{"compound": "Nb4Se7S", "space_group": "R3m", "method": "DFT-LDA", "remark": "doubtful: it includes the strain energy of another functional's geometry", "energy of mixing from NbSe2 and NbS2 in the R3m structure [meV/atom]": -0.925}
{"compound": "ZnAlSbTe", "space_group": "R3m", "method": "HSE06 hybrid DFT", "formation energy [eV per atom]": -0.44}
{"compound": "LaPtSb", "space_group": "P63/mmc", "method": "DFT (PBEsol)", "lowest optical phonon at the zone centre (negative if imaginary) [cm⁻¹]": -55.35}
{"compound": "Hf4AuGaN2", "space_group": "P-6m2", "method": "PET-MAD-S 1.6 (machine-learned potential)", "formation energy [eV per atom]": -1.18}
{"compound": "Ga3N2P", "space_group": "I-4m2", "method": "DFT-LDA", "formation energy [eV per atom]": -0.48}
{"compound": "Cd4Al3GaAs4O4", "space_group": "P1", "method": "DD-r2SCANH+SOC", "theoretical band gap [eV]": 1.26}
{"compound": "NaCl-type ScS", "method": "PET-OMAD-S (machine-learned potential)", "shear modulus (Hill average) [GPa]": 58.34, "Young's modulus (Hill average) [GPa]": 147.7, "elastic constant C11 [GPa]": 267.6, "elastic constant C12 [GPa]": 23.76, "elastic constant C44 [GPa]": 33.85, "highest zone-centre vibration of the computed cell [cm⁻¹]": 344.5}
{"compound": "ZnGeO3", "space_group": "R-3", "system": "on the lattice of ZnSnO3", "method": "r2SCAN meta-GGA", "mean distance to the nearest neighbour [Å]": 1.984, "mean distance from the Ge site to its 6 nearest neighbours [Å]": 1.976}
{"compound": "NaIBr2", "space_group": "R-3m", "method": "r2SCAN meta-GGA", "lowest optical phonon at the zone centre (negative if imaginary) [cm⁻¹]": 55.67, "mean electronic relative permittivity": 3.603, "long-wavelength refractive index (mean over directions)": 1.898}
{"compound": "delafossite CuAlO2", "space_group": "R-3m", "method": "HSE06+BSE", "binding energy of the lowest direct exciton [eV]": 0.580, "energy of the lowest bright exciton [eV]": 3.606, "refractive index at 589 nm with excitons": 2.464}
{"compound": "TiNb5In2", "space_group": "I4/mmm", "method": "r2SCAN meta-GGA", "density [g/cm³]": 8.268, "mean distance to the nearest neighbour [Å]": 2.861, "lattice constant a [Å]": 4.848, "lattice constant c [Å]": 12.68, "mean distance from the Ti site to its 8 nearest neighbours [Å]": 2.825}
{"compound": "MgCd3", "space_group": "Pm-3m", "method": "DFT-LDA", "theoretical band gap [eV]": 0.00, "observed": "MgCd3 (DO_19, P63/mmc): band gap = 0 eV (a metal, no gap)"}
{"compound": "C49 TiSi2", "space_group": "Cmcm", "system": "+4.5% uniaxial strain along [001]", "method": "r2SCAN meta-GGA", "longest distance from Si to its first shell of neighbours [Å]": 3.202, "mean transverse strain [%]": -1.041}
{"compound": "In4S3", "space_group": "R-3m", "method": "DFT (PBEsol)", "elastic constant C44 [GPa]": 27.03, "Poisson's ratio (Hill average)": 0.334, "longitudinal speed of sound in a polycrystal [km/s]": 3.592, "transverse speed of sound in a polycrystal [km/s]": 1.795, "elastic Debye temperature [K]": 210.8}
{"compound": "HfTi3C2N2", "space_group": "Pmmm", "method": "r2SCAN meta-GGA", "volume [Å³ per atom]": 10.4}
{"compound": "ScSbSe", "space_group": "P4/nmm", "method": "r2SCAN meta-GGA", "density of states within about 0.4 eV of the Fermi level [states/eV per atom]": 0.434}
{"compound": "NaAgF6", "space_group": "R-3", "method": "HSE06 hybrid DFT", "theoretical smallest direct gap [eV]": 3.693}
{"compound": "Cd2BeSeTe2", "space_group": "Imm2", "method": "revTPSS", "remark": "doubtful: it includes the strain energy of another functional's geometry", "formation energy [eV per atom]": -0.37}
{"compound": "Y3NiAl3Ge2", "space_group": "P-62m", "method": "PET-OMat-S (machine-learned potential)", "volume [Å³ per atom]": 19.4, "observed": "volume = 19.31 Å³/atom (diffraction)"}
{"compound": "CdInPSe", "space_group": "R3m", "system": "-1.5% uniaxial strain along [0001]", "method": "DFT (PBEsol)", "energy relative to the unstrained cell [meV/atom]": 1.614, "uniaxial stress, positive in tension [GPa]": -1.249}
{"compound": "Ba4Au2CuAgAs4", "space_group": "Imm2", "method": "rMS-RPBEl", "remark": "doubtful: it includes the strain energy of another functional's geometry", "formation energy [eV per atom]": -0.89}
{"compound": "AgInTeSe", "space_group": "I2_12_12_1", "method": "SevenNet-0 (machine-learned potential)", "highest zone-centre vibration of the computed cell [cm⁻¹]": 173.3, "energy of mixing from AgInTe2 and AgInSe2 in the I-42d structure [meV/atom]": 6.267}
{"compound": "NbV2", "space_group": "Fd-3m", "method": "HSE06 hybrid DFT", "density of states within about 0.4 eV of the Fermi level [states/eV per atom]": 1.059}
{"compound": "HfSi3C4", "space_group": "P-4m2", "method": "GW (G0W0 from PBE)", "theoretical smallest direct gap [eV]": 1.474}
{"compound": "BaAg2SiS2Te2", "space_group": "C2", "method": "HSE06 hybrid DFT", "theoretical smallest direct gap [eV]": 1.716, "hole mass (harmonic mean over directions) [m_e]": 0.453}
{"compound": "CdRh2In", "space_group": "Fm-3m", "method": "DFT (PBEsol)", "remark": "without LO-TO splitting", "highest zone-center phonon [cm⁻¹]": 194}
{"compound": "Na2Li2BaP2", "space_group": "R-3m", "method": "DFT (PBEsol)", "remark": "doubtful", "static dielectric constant": 18.3}
{"compound": "CsKRb2Ag4Te4", "space_group": "I4mm", "method": "r2SCAN meta-GGA", "electron effective mass [electron masses]": 0.19}
{"compound": "GaCl3", "space_group": "R-3", "system": "at 3 GPa", "method": "r2SCAN+D3(BJ)", "volume [Å³ per atom]": 20.7, "observed": "GaCl3 (C2/m) at ambient pressure: volume = 29.31 Å³/atom (diffraction)"}
{"compound": "GaTaO4", "space_group": "Cmmm", "method": "MACE-MPA-0 (machine-learned potential)", "lowest optical phonon at the zone centre (negative if imaginary) [cm⁻¹]": 94.97}
{"compound": "Cd2Zn3Se4Te", "space_group": "Imm2", "method": "PET-MAD-S 1.6+D3(BJ) (machine-learned potential)", "volume [Å³ per atom]": 25.7}
{"compound": "InSbO4", "space_group": "I41/amd", "method": "HSE06 hybrid DFT", "volume [Å³ per atom]": 13.5}